SrSiP2 [C2/c]
functional: r2SCAN meta-GGA
net magnetic moment: 0.00 μB per atom

GaGeH3CO3 [R-3]
functional: r2SCAN+D4
formation energy: -1.13 eV per atom

Nb3W2Si3C [P4/mmm], (001) face
functional: r2SCAN+rVV10
work function: 4.60 eV

Sc2TiN3 [P4/nmm], (111) surface
functional: r2SCAN meta-GGA
surface energy: 1.57 J/m²

germanium monoarsenide [P63/m], In_Ge defect
functional: the study of a defect (r2SCAN, against HSE06's band edges)
defect's formation energy in mid-gap, under the growth that favours it: 0.90 eV

NbSe2 [P-62c], (0001) surface
functional: r2SCAN+rVV10
work function: 5.62 eV
experimental value: NbSe2 (P63/mmc): work function = 5.9 eV

Mg11As4Se5 [R-3m]
functional: r2SCAN meta-GGA
shear modulus: 36 GPa
Young's modulus: 89 GPa

scheelite SrWO4 [I41/a], ion: Mn2+
functional: a hybrid's calculation of manganese's light (HSE06 ΔSCF on r2SCAN+U's structure, scaled to measurement)
energy of Mn²⁺'s emission: 2.35 eV

Pd5PtSb2 [Pbam]
functional: DFT (PBEsol)
formation energy: -0.35 eV per atom

Mg5Pt6Tl [P4/mmm]
functional: r2SCAN meta-GGA
net magnetic moment: 0.00 μB per atom

Ti2TcO6 [P42/mnm]
functional: r2SCAN+U
net magnetic moment: 0.00 μB per atom

Li7Ti16N24 [Cmmm]
functional: r2SCAN meta-GGA
volume: 9.5 Å³ per atom

ThGe2 [Cmcm], (021) surface
functional: r2SCAN meta-GGA
work function: 4.24 eV

FePt4Cd [P4/mmm]
functional: r2SCAN meta-GGA
volume: 15.4 Å³ per atom

NaTiVO4 [Pnma], (001) face
functional: r2SCAN meta-GGA
surface energy: 0.76 J/m²

RhAuSn2 [C2/m], (100) surface
functional: RPA, on RPBE's structures
adsorption energy of CO in the RPA: -0.79 eV